Within DFT (r2SCAN), CaCrF4 (P4/mcc) is found to have a V/N of 13.8 Å3/atom. NH3SO2 (C2, no. 5) was studied in r²SCAN+D4, where its enthalpy of formation equals -0.72 eV per atom. LiBe2MnN4 (Pmn21, no. 31) was studied in DFT (PBE), where its crystallographic density D_x equals 3.13 g/cc, its energy relative to the most stable decomposition products equals 215 meV per atom and its atomization energy per atom equals 4.68 eV per atom. LiZr5Sb3 (P63/mcm, no. 193) was studied in DFT (r2SCAN), where its net magnetization equals 0.00 Bohr magnetons per atom. Within r²SCAN+D4, H3IO2 (P21, no. 4) is found to have a V/N of 15.0 Å3/atom. Within r²SCAN+U, Mn2VO4 (I41/amd, no. 141) is found to have a maximum local magnetic moment of 4.17 μB, a magnetization of 0.00 T and a FM stabilisation energy against the most favourable competing order of -19 meV per magnetic atom. lithium perchlorate (I41/amd, no. 141) was studied in DFT (r2SCAN), where its enthalpy of formation equals -0.59 eV per atom. Experimentally, LiClO4 (Pnma) has a formation enthalpy of -380 kJ/mol (at 298 K, by solution calorimetry). TlHg2SbTe4 (R-3m, no. 166) was studied in r²SCAN+rVV10, where its enthalpy of formation equals -0.15 eV per atom.